Simulation summary

Compound, Symmetry, Case, Functional, Remark, Result, observed
NiPtCo2Fe2, No. 38, under biaxial strain of -1% in the (001) plane, DFT-PBE, -, electronic density of states near the Fermi level (within about 0.4 eV) 0.971 states/eV per atom; spin polarization ratio near the Fermi energy -58.36 %; largest local magnetic moment (spin contribution) 2.786 μB; ΔE vs. the undeformed cell 1.108 meV per atom; average in-plane stress (σxx + σyy)/2 (tensile > 0) -1.116 GPa, -
Ti3C2Si MAX phase, -, -, DFT-PBE, -, electronic density of states near the Fermi level (within about 0.4 eV) 0.314 states/eV per atom, -
hollandite-type Ru4KO8, -, uniaxially strained by +1% along [001], DFT-PBEsol, -, electronic density of states near the Fermi level (within about 0.4 eV) 0.682 states/eV per atom, -
Sn6Mn6Hf, No. 191, FM state, DFT (LDA), -, electronic density of states near the Fermi level (within about 0.4 eV) 0.649 states/eV per atom; spin polarization ratio near the Fermi energy -0.80 %; largest local magnetic moment (spin contribution) 2.226 μB, "Sn6Mn6Hf (P6/mmm): ordered moment 2.18 μB (powder, for Mn, 2 K, neutron diffraction)"
CoPtCu, P3m1, on the lattice of CoAgCu, DFT-PBEsol, -, electronic density of states near the Fermi level (within about 0.4 eV) 1.044 states/eV per atom; largest local magnetic moment (spin contribution) 1.788 μB, -
Pt2Ge, No. 62, -, SCAN, -, electronic density of states near the Fermi level (within about 0.4 eV) 0.239 states/eV per atom, -
Ti4Ta3VC8, C2/m, +2.4% uniaxial strain along [001], r2SCAN+rVV10, "doubtful: the average over energy may be far from the value at the Fermi level itself, and can even change the other way", electronic density of states near the Fermi level (within about 0.4 eV) 0.336 states/eV per atom, -
NbV2TiO8, No. 6, uniaxially strained by -1.5% along [001], DFT (LDA), -, electronic density of states near the Fermi level (within about 0.4 eV) 0.357 states/eV per atom; spin polarization ratio near the Fermi energy 40.68 %; largest local magnetic moment (spin contribution) 1.191 μB, -
Zn5Pt5Li2, No. 35, "under biaxial strain of -1.5% in the (001) plane, other dimensions fixed", DFT-PBE, -, electronic density of states near the Fermi level (within about 0.4 eV) 0.338 states/eV per atom, -
Ti2ZrHfSi8, No. 38, under biaxial strain of -2% in the (001) plane, SCAN, -, electronic density of states near the Fermi level (within about 0.4 eV) 0.236 states/eV per atom, -
YBa2Cu3O7, Pmmm, -, revPBE, -, electronic density of states near the Fermi level (within about 0.4 eV) 0.324 states/eV per atom, -
ReMoS4, No. 164, -, PBE+D3(BJ), -, electronic density of states near the Fermi level (within about 0.4 eV) 0.454 states/eV per atom, -
Rh5B4, No. 194, at 2 GPa, LAK, -, electronic density of states near the Fermi level (within about 0.4 eV) 0.303 states/eV per atom, -
Nb5ZrC6, No. 12, -, PW91, -, electronic density of states near the Fermi level (within about 0.4 eV) 0.360 states/eV per atom, -
Hf4ZrNbN6, P3m1, -1.5% biaxial strain in the (0001) plane, DFT-r2SCAN, -, electronic density of states near the Fermi level (within about 0.4 eV) 0.300 states/eV per atom; average in-plane stress (σxx + σyy)/2 (tensile > 0) -7.599 GPa, -
TaHfC2, P-6, on the lattice of TaNbC2, DFT-PBEsol, -, electronic density of states near the Fermi level (within about 0.4 eV) 0.489 states/eV per atom, -
WNb3O8, No. 65, at 6 GPa, DFT-PBEsol, -, electronic density of states near the Fermi level (within about 0.4 eV) 0.449 states/eV per atom, -
NbTaCrC3, No. 38, antiferromagnetic order between adjacent (100) planes, DFT-PBE, -, electronic density of states near the Fermi level (within about 0.4 eV) 0.330 states/eV per atom; largest local magnetic moment (spin contribution) 2.191 μB, -
K4CrPtF12, R-3m, +1% biaxial strain in the (0001) plane, DFT-r2SCAN, doubtful, electronic density of states near the Fermi level (within about 0.4 eV) 0.208 states/eV per atom; spin polarization ratio near the Fermi energy 89.91 %, -
ZrHfH4, No. 227, -, DFT-PBE, -, electronic density of states near the Fermi level (within about 0.4 eV) 0.348 states/eV per atom, -
SnTiSe4, No. 26, -, DFT-r2SCAN, -, electronic density of states near the Fermi level (within about 0.4 eV) 0.299 states/eV per atom, -
Hf5SnN6, C2/m, -, SCAN, -, electronic density of states near the Fermi level (within about 0.4 eV) 0.268 states/eV per atom, -
Sn3SiGe2N6, No. 12, -, revTPSS, -, electronic density of states near the Fermi level (within about 0.4 eV) 0.117 states/eV per atom, -
Zr2CN, No. 156, -, DFT-PBE, -, electronic density of states near the Fermi level (within about 0.4 eV) 0.254 states/eV per atom; relative energy vs. P-3m1 ordering -16.64 meV per atom, -
Ge3Si5C4, Pm, "+2.4% biaxial strain in the (100) plane, other dimensions held", DFT-PBE, -, electronic density of states near the Fermi level (within about 0.4 eV) 0.180 states/eV per atom; average in-plane stress (σxx + σyy)/2 (tensile > 0) 5.437 GPa, -
Al2Ni3Mn, No. 123, -, LAK, -, electronic density of states near the Fermi level (within about 0.4 eV) 0.489 states/eV per atom; spin polarization ratio near the Fermi energy -35.15 %; largest local magnetic moment (spin contribution) 3.803 μB, -
Ni5Te8, No. 164, "under biaxial strain of +1.6% in the (11-20) plane, other dimensions fixed", DFT-PBE, -, electronic density of states near the Fermi level (within about 0.4 eV) 0.618 states/eV per atom; ΔE vs. the undeformed cell 4.250 meV per atom; average in-plane stress (σxx + σyy)/2 (tensile > 0) 1.920 GPa, -
VMn3Na2O8, No. 166, -, DFT (LDA), -, electronic density of states near the Fermi level (within about 0.4 eV) 0.548 states/eV per atom; spin polarization ratio near the Fermi energy -5.08 %; largest local magnetic moment (spin contribution) 2.619 μB, -
Mo3Nb2HfN6, No. 156, uniaxially strained by +3% along [1-100], DFT-PBEsol, -, electronic density of states near the Fermi level (within about 0.4 eV) 0.389 states/eV per atom; ΔE vs. the undeformed cell 11.38 meV per atom; σ_uniaxial (tensile > 0) 11.96 GPa, -
Pb3Ba, No. 166, uniaxially strained by -1% along [0001], PBE+D3(BJ), -, electronic density of states near the Fermi level (within about 0.4 eV) 0.478 states/eV per atom; ΔE vs. the undeformed cell 0.574 meV per atom; σ_uniaxial (tensile > 0) -0.576 GPa, -
FeCo3, No. 123, in the Pt3Fe lattice, DFT-PBEsol, -, electronic density of states near the Fermi level (within about 0.4 eV) 2.044 states/eV per atom; spin polarization ratio near the Fermi energy -41.99 %; largest local magnetic moment (spin contribution) 3.020 μB, -
NiPt3Ti4Si8, No. 6, uniaxially strained by -1% along [001], DFT-r2SCAN, -, electronic density of states near the Fermi level (within about 0.4 eV) 0.523 states/eV per atom, -